Computed values

Formula; Space group; System; Method; Remark; ΔEf [eV atom⁻¹]; measured
Ge2Sb2Se5; Cm; -; DFT (PBEsol); doubtful: it includes the strain energy of another functional's geometry; -0.22; -
MgAl3Si8; R-3m; -; DFT (r2SCAN); -; 0.24; -
HfZrGeSiO8; Pm; -; vdW-DF2; -; -2.84; -
Na4TeO5; P-1; -; rSCAN; doubtful: it includes the strain energy of another functional's geometry; -1.71; -
Pd2TeS3; Pc; -; DFT (r2SCAN); doubtful: it includes the strain energy of another functional's geometry; -0.29; -
FeNiTlTeS; C222_1; -; SCAN; "not the ground state; doubtful: it includes the strain energy of another functional's geometry"; -0.23; -
Ag3Au2Bi; R32; -; DFT (PBEsol); doubtful: it includes the strain energy of another functional's geometry; 0.05; -
MnBi2Se2Te2; R-3m; freestanding sheet, 1 layer; MACE-MPA-0+D3(BJ) (machine-learned potential); -; -0.25; -
SnSiGe2; P31m; -; PET-OMat-S (machine-learned potential); -; 0.09; -
ScInSiGeO7; P1; -; DFT-LDA; doubtful: it includes the strain energy of another functional's geometry; -2.72; -
HfTiSe2Te2; Pm; -; PET-OMat-S (machine-learned potential); doubtful: it includes the strain energy of another functional's geometry; -0.98; -
PdTaNbSe6; Cm; -; rVV10; doubtful: it includes the strain energy of another functional's geometry; -0.59; -
BaSrHfZrO6; P2/m; -; DFT-LDA; doubtful: it includes the strain energy of another functional's geometry; -3.73; -
CuAlSe2 (copper aluminum diselenide); Amm2; freestanding sheet, 1 layer; DFT (PBE); doubtful: it includes the strain energy of another functional's geometry; -0.34; -
WMoSe4; Pm; -; SevenNet-0+D3(BJ) (machine-learned potential); -; -0.70; -
HfMn3Fe3Si6; P2; -; DFT (PBEsol); not the ground state; -0.58; -
VTaC2; P4/mmm; -; MS2; doubtful: it includes the strain energy of another functional's geometry; -0.46; -
zinc aluminate spinel; Fd-3m; -; DFT-LDA; -; -3.17; formation enthalpy = -2071.1 kJ/mol (cubic, 298 K)
Fe6AlInC2; Fm-3m; -; SevenNet-l3i5 (machine-learned potential); -; -0.12; -
InGa2ScN4; P3m1; -; DFT-LDA; doubtful: it includes the strain energy of another functional's geometry; -1.03; -
In2PAs; P2_13; -; PBE+D3(BJ); doubtful: it includes the strain energy of another functional's geometry; -0.09; -
Y2BiO2; I4/mmm; -; DFT (PBEsol); -; -2.77; -
defect chalcopyrite CdAl2Te4; I-4; -; MS2; -; -0.49; -
TaS2 (tantalum disulfide); R-3m; -; DFT (PBE); doubtful: it includes the strain energy of another functional's geometry; -1.09; TaS2 (P63/mmc): formation enthalpy = -354 kJ/mol (powder, Kubaschewski's thermochemical tables)